Simulation summary

TiW (space group Cmmm), +2% biaxial strain in the (010) plane by PET-OMAD-S (machine-learned potential) → volume 15.9 Å³ per atom
ZrHfN$_{2}$ (space group P$\bar{3}$m1), ordered P$\bar{3}$m1 structure with 38% unlike-atom pairs by PET-OMat-S (machine-learned potential) → volume 11.9 Å³ per atom
CsCl-type HfCo by PW91 → volume 15.7 Å³ per atom [measured: volume = 15.84 Å³/atom (diffraction)]
Ti$_{2}$SrBaO$_{6}$ (space group Fm$\bar{3}$m) by WC → volume 12.3 Å³ per atom